compound; space group; system; method; cell volume per atom [Å³ per atom]; experiment
CaTl₂SnSe₄; I4̄2m; -; MACE-MPA-0 (machine-learned potential); 30.5; -
IrCu₂Al₃; P3̄m1; -; PET-MAD-S 1.6 (machine-learned potential); 13.1; -
K2NaRbAg2Bi2; Pm; -; LDA; 31.4; -
MoRu₂Ni; P6̄m2; under 6 GPa pressure; r²SCAN; 13.2; -
KCuC₂; P4/mmm; -; SevenNet-l3i5 (machine-learned potential); 22.8; KCuC2 (P42/mmc): volume 22.92 Å³/atom (diffraction)
stannite Cu2ZnGeS4; I-42m; -; HSE; 18.9; -
PbCd3Zn2Se6; Cm; -; PET-OMat-S (machine-learned potential); 28.2; -
ZnGa₂ZrN₄; I4̄; -; HSE; 12.5; -
NbNiCuAl; P6₃mc; -; HISS; 13.6; -
Ca₂AuCuP₂; P6̄m2; biaxial ε∥ = +1%, (101̄0) plane; GGA-PBEsol; 19.4; -
rhombohedral elemental antimony; R3̄m; biaxial ε∥ = +1%, (112̄0) plane; r2SCAN+D3(BJ)-ATM; 31.2; unstrained Sb (R-3m): volume 29.99 Å³/atom (78 K, diffraction)
Sc₂BiSbSe₄Te₂; Cm; -; r2SCAN+D3(BJ); 27.8; -
ScAuGe; P63mc; -1% uniaxial strain along [11-20]; r²SCAN; 18.6; unstrained ScAuGe (P63mc): volume 18.34 Å³/atom (diffraction)
Zr₅NbN₆; P6̄m2; -; r2SCAN+SOC; 11.8; -
Fr2ScInI6; Fm-3m; -; GGA-PBEsol; 45.1; -
SrPtSb; P6̄m2; -; SCAN; 26.3; -